{"formula": "Ba3SrIrPt3", "sg": "P63/mmc", "xc": "r2SCAN+rVV10", "majority-minus-minority spin polarisation of the current [%]": 0.0, "root mean square Fermi velocity [10⁵ m/s]": 5.54, "minimum plasma frequency over all directions [eV]": 1.49, "ρ × λ [10⁻¹⁶ Ω m²]": 44.5, "ρλ along the best axis [10⁻¹⁶ Ω m²]": 22.4, "resistivity–mean free path product along the least favorable axis [10⁻¹⁶ Ω m²]": 88.2}
{"formula": "PbNb2O6", "sg": "P-31m", "xc": "r2SCAN meta-GGA", "magnetization M [μ_B/atom]": 0.0}
{"formula": "K2Ge3O7", "sg": "Cmc2_1", "xc": "r2SCAN+rVV10", "magnetization M [μ_B/atom]": 0.0}
{"formula": "Ca3SnO", "sg": "P6_3/mmc", "expt.": "Ca3SnO (Pm-3m): volume = 22.59 Å³/atom (diffraction)", "xc": "HSE06 hybrid DFT", "cell volume per atom [A^3/atom]": 23}
{"formula": "Cr2AlB2 MAB phase", "xc": "r2SCAN meta-GGA", "magnetization M [μ_B/atom]": 0.0}
{"formula": "Pd2GaSb", "sg": "Pmn2_1", "xc": "r2SCAN, from the optical spectrum", "intraband plasma energy ħω_p [eV]": 4.54}
{"formula": "VO(OH)2", "sg": "Amm2", "xc": "r2SCAN+rVV10", "cell volume per atom [A^3/atom]": 8}
{"formula": "Ag2TeBr6", "sg": "P-31m", "xc": "HSE06 hybrid DFT", "computed band-gap energy [eV]": 2.7}
{"formula": "NiCo2TeO6", "sg": "R3", "xc": "r2SCAN+U", "magnetization M [μ_B/atom]": 0.0}
{"formula": "AgCdI3", "sg": "Cc", "case": "element: Ag", "xc": "r2SCAN, harmonic", "one-dimensional root-mean-square displacement of silver at 298 K from r2SCAN [Å]": 0.252}
{"formula": "LiPHF5", "sg": "P4/n", "case": "gap: G0W0", "xc": "the Bethe-Salpeter equation (on r2SCAN's bands)", "Bethe-Salpeter binding energy Eb of the first singlet exciton [eV]": 2.954, "first bright exciton energy above S1 [meV]": 0.000, "energy spacing from the lowest singlet exciton (S1) to the first nondark one [meV]": 0.000, "total oscillator strength of the lowest bright exciton [per nm³]": 2.60, "polarization-maximized oscillator strength of the lowest bright excitonic transition [per nm³]": 7.8, "exciton singlet–triplet splitting [meV]": 1170.9}
{"formula": "Cs2Se", "sg": "Pnma", "expt.": "Cs2Se (phase not stated): density = 4.39 g/cm³ (pycnometric), cohesive energy = 2.85 eV per atom (heats of formation)", "xc": "r2SCAN+rVV10", "calculated density [g cm⁻³]": 4.47, "ΔE vs. competing phases [meV atom⁻¹]": -177, "cohesive energy [eV per atom]": 2.74}
{"formula": "RbIBr2", "sg": "Pnma", "xc": "r2SCAN+rVV10", "computed smallest direct band-gap energy Eg,dir [eV]": 2.34}
{"formula": "CsPdPtSe3", "sg": "C2/m", "xc": "r2SCAN with spin-orbit coupling", "VBM spin splitting (r2SCAN) [meV]": 0.000, "valence-band-edge Rashba constant calculated with r²SCAN [eV Å]": 0.00, "CBM spin splitting (r2SCAN) [meV]": 0.000, "αR (CBM, r2SCAN) [eV Å]": 0.00, "valley splitting energy at the top of the valence band with the r2SCAN meta-GGA [meV]": 0.000}
{"formula": "inverse perovskite Ba3SiO", "xc": "HSE06 hybrid DFT", "magnetization M [μ_B/atom]": 0.0}
{"formula": "Li2CuCoO4", "sg": "P2/m", "xc": "r2SCAN+U", "ΔEf [eV per atom]": -1.5}
{"formula": "InGe4SeI2", "sg": "P-3m1", "case": "element: Ge", "xc": "r2SCAN meta-GGA", "average Ge 3d5/2 screening shift [eV]": 0.19}
{"formula": "Bi2SnSe4", "sg": "R3m", "xc": "r2SCAN+rVV10", "cell volume per atom [A^3/atom]": 29}
{"formula": "YAlGeO5", "sg": "Pbam", "xc": "r2SCAN meta-GGA", "ΔEf [eV per atom]": -3.0}
{"formula": "Rb2LiCuI4", "sg": "I-42m", "xc": "r2SCAN meta-GGA", "magnetization M [μ_B/atom]": 0.0}
{"formula": "Li9MgB9", "sg": "P-6m2", "xc": "phonons alone in r2SCAN, at 300 K", "electronic mean free path ℓ at T = 300 K calculated with r²SCAN [nm]": 17.7}
{"formula": "Rh3InPb2", "sg": "P-6m2", "xc": "DFT (PBEsol)", "minimum plasma frequency over all directions [eV]": 2.37, "maximum plasma frequency over all directions [eV]": 6.53, "root mean square Fermi velocity [10⁵ m/s]": 5.00, "ρ × λ [10⁻¹⁶ Ω m²]": 15.6, "ρλ along the best axis [10⁻¹⁶ Ω m²]": 6.7, "resistivity–mean free path product along the least favorable axis [10⁻¹⁶ Ω m²]": 46.5}
{"formula": "PdPtP4", "sg": "P2_1/c", "xc": "r2SCAN meta-GGA", "remark": "without LO-TO splitting", "highest phonon wavenumber at q = 0 (without LO–TO splitting) [cm-1]": 500}
{"formula": "ScTiPt2", "sg": "Fm-3m", "xc": "r2SCAN, for the best-conducting or the mean polarisation", "remark": "above a zero of ε1 at 2.43 eV that is too damped to count", "energy of the first plasmon for the polarisation of highest conductivity or averaged over polarisations [eV]": 12.18}
{"formula": "Cu2ZnGa", "sg": "Pnma", "xc": "DFT (PBEsol)", "full-QHA αV/3 at 300 K (PBEsol) [ppm/°C]": 22.6, "fraction of the positive expansion contribution compensated by NTE modes (mode Grüneisen parameter γi < 0) at 300 K, calculated with PBEsol [%]": 0.0}
{"formula": "ScTeCl", "sg": "Pmmn", "xc": "r2SCAN+D4", "static relative permittivity": 16}
{"formula": "Ti2In5", "sg": "P4/mbm", "xc": "r2SCAN meta-GGA", "magnetization M [μ_B/atom]": 0.0}
{"formula": "LiCl", "sg": "F-43m", "expt.": "LiCl (Fm-3m): formation enthalpy = -408.5 kJ/mol (compiled standard enthalpy)", "xc": "r2SCAN+rVV10", "ΔEf [eV per atom]": -2.1}
{"formula": "AuAsTe4", "sg": "C2/m", "xc": "DFT (PBEsol)", "magnetization M [μ_B/atom]": 0.0}
{"formula": "Rh5CdZnIn37", "sg": "P4", "case": "wavelength: 633, thickness: 10", "xc": "r2SCAN, for the best-conducting or the mean polarisation", "energy of the first plasmon for the polarisation of highest conductivity or averaged over polarisations [eV]": 12.60}
{"formula": "Zr2Sb", "sg": "I4/mmm", "xc": "r2SCAN meta-GGA", "solar absorption efficiency of a flat surface [%]": 45, "localized surface plasmon resonance quality factor −ε1/ε2 at 532 nm": 0.00, "optical reflectance for 532 nm light [%]": 46, "daylight transmittance at a film thickness of 10 nm [%]": 33}
{"formula": "AlRh(BO3)2", "sg": "R-3", "xc": "r2SCAN meta-GGA", "cell volume per atom [A^3/atom]": 8}